Within AFQMC on the volume (with the RPA's size correction), K4ZnP2 (R-3m) is found to have a bulk modulus by AFQMC of 20.1 GPa, a volume by AFQMC of 33.86 Å³ per atom and a correction by AFQMC to the volume of -0.8 %. Experiment gives K4ZnP2 (R-3m) a volume of 34.53 Å³/atom (diffraction).

Sr2Zn3As2O2 (I4/mmm) was studied in AFQMC on the volume (with the RPA's size correction), where its bulk modulus by AFQMC equals 69.8 GPa, its volume by AFQMC equals 17.52 Å³ per atom and its correction by AFQMC to the volume equals -0.2 %.

ordered Mg0.5Zn0.5SiP2 (I-4) was studied in AFQMC on the volume (with the RPA's size correction), where its bulk modulus by AFQMC equals 83.6 GPa, its volume by AFQMC equals 19.86 Å³ per atom and its correction by AFQMC to the volume equals -0.2 %.

Within AFQMC on the volume (with the RPA's size correction), Ba2HgTeO6 (C2/m) is found to have a bulk modulus by AFQMC of 103 GPa, a volume by AFQMC of 15.09 Å³ per atom and a correction by AFQMC to the volume of -1.6 %.